Computed values

Crystal, Space group, System, Theory, Result, experimental value
trigonal Sn5Sb4Te3, P3m1, -, r2SCAN+rVV10, heat of formation -0.11 eV atom⁻¹, -
monoclinic PbBeSiO4, Cc, -, PBEsol, cell volume per atom 12.3 Å³ per atom, -
orthorhombic Y3Ru2Ge3 (yttrium ruthenium germanide), Cmcm, -, "r2SCAN, from the Fermi surface", average unscreened plasma frequency 2.16 eV, -
Mg6V4O13(AsO4)2, C2/m, -, r2SCAN, net spin moment 0.00 μB per atom, -
trigonal CdZr(BO3)2, P312, -, r2SCAN+rVV10, heat of formation -2.72 eV atom⁻¹, -
rhombohedral Ti2WMo3Re4 intermetallic, R-3m, -, r2SCAN, cell volume per atom 15.2 Å³ per atom, -
Pt4Zn5Ge3, P-42m, -, r2SCAN, net spin moment 0.00 μB per atom, -
monoclinic Li2GeS3 (lithium metathiogermanate), C2/m, -, "r2SCAN, of the electrons alone, at long wavelengths", refraction index 2.624; optical birefringence 0.307, -
tetragonal ZnCN2 (zinc carbodiimide), I-4m2, -, "HSE06, of the electrons alone, at long wavelengths", optical birefringence 0.570; refraction index 1.814, -
λ-ditantalum pentoxide, Pbam, -, r2SCAN, cell volume per atom 12.3 Å³ per atom, Ta2O5 (Pmmm): volume = 12.73 Å³/atom (diffraction)
cubic Ca5Rh6Sb6 (calcium rhodium antimonide), Im-3m, -, r2SCAN, mass density 7.02 g/cc; formation energy ΔE_cp relative to the most competing phases 41 meV per atom; E_coh per atom 4.28 eV atom⁻¹; DOS at E_F 0.39 per eV per atom, -
rhombohedral Li15Cu8Ge6 (lithium copper germanide), R-3m, -, BEEF-vdW, mass density 4.40 g/cc; DOS at E_F 0.30 per eV per atom, -
LuAuTe2, P-421m, -, r2SCAN+rVV10, ε(0) 19.8, -
trigonal Sr2Mg3CdAs4 (strontium magnesium cadmium arsenide), P3m1, -, r2SCAN+rVV10, cell volume per atom 24.9 Å³ per atom, -
Rb2BiF5, P4mm, -, G0W0@r2SCAN (with r2SCAN's spin-orbit coupling added), calculated G0W0+SOC direct band gap 7.32 eV; calculated energy difference between the lowest direct and fundamental quasiparticle gaps (G₀W₀ including spin–orbit coupling) 0.13 eV, -
orthorhombic Ba2PdCd intermetallic, Amm2, -, r2SCAN, heat of formation -0.44 eV atom⁻¹, -
orthorhombic Nb2Pd3S8 (niobium palladium sulfide), Pbam, -, HSE06, calculated electronic band gap 1.25 eV, -
MgCrO4, Cmcm, temperature: 300, Boltzmann equation in r2SCAN, "r2SCAN BTE lattice thermal conductivity at 300 K, averaged over x, y and z 9.70 W/m-K", -
tetragonal Li2CdSnTe4 (lithium cadmium tin telluride), I-42m, -, the Wannier-Mott model (on r2SCAN's masses and permittivity), Wannier-Mott exciton radius 29.9 Å; Wannier-Mott exciton binding energy 0.036 eV, -
rhombohedral Nb2In7C (niobium indium carbide), R-3m, "wavelength: 633, thickness: 10", "PBEsol, for the best-conducting or the mean polarisation", lowest plasmon energy for the electric field along the most conductive direction or averaged over directions 12.61 eV, -
tetragonal CsGaO2 (cesium gallium oxide), I-42d, -, HSE06, calculated electronic band gap 5.05 eV, -
orthorhombic ThZrCo2Ge4 (thorium zirconium cobalt germanide), Immm, -, r2SCAN, calculated electronic band gap 0.00 eV, -
rhombohedral ZnSnF6 (zinc hexafluorostannate), R-3, -, r2SCAN, net spin moment 0.00 μB per atom, -
rhombohedral NaLiTa2O4 (sodium lithium tantalum oxide), R3m, -, r2SCAN, heat of formation -2.48 eV atom⁻¹, -
orthorhombic La2Cu intermetallic, Cmcm, -, r2SCAN, max. atomic moment 0.16 Bohr magnetons; J_s 0.05 T; magnitude of the spin polarisation of the Fermi-level density of states 6 %; magnetic energy difference ΔE = E_other − E_FM (lowest-energy other order) 100 meV per magnetic atom, -
cubic Tl2BrCl, Fm-3m, -, HSE06, calculated electronic band gap 2.52 eV, -
Sr4N2HCl, R-3m, -, DD-r2SCANH with spin-orbit coupling, calculated electronic band gap 3.53 eV, -
rhombohedral HgPtO (mercury platinum oxide), R3m, -, optB86b-vdW, heat of formation 0.17 eV atom⁻¹, -
Si2B3O4N3, Cm, -, r2SCAN, heat of formation -2.16 eV atom⁻¹, -
rhombohedral Y3RhCu intermetallic, R3, -, r2SCAN, net spin moment 0.00 μB per atom, -
rhombohedral Ba3SnS4 (barium tin sulfide), R3m, -, DD-RSH-CAM with spin-orbit coupling, calculated E_g^dir − E_g (DD-RSH-CAM) 0.04 eV, -
Ca3MgPd2Cd4, P4/mbm, "wavelength: 633, thickness: 10", PBEsol, CIE 1976 colour parameter b* 14; C* value in CIELAB colour space 15; α_sol (flat surface) 29 %; visible light transmittance of a film 10 nm thick 40 %; width of the energy window where the principal components of Re ε differ in sign 0.00 eV; 633 nm reflectivity contrast between light polarizations 8 points, -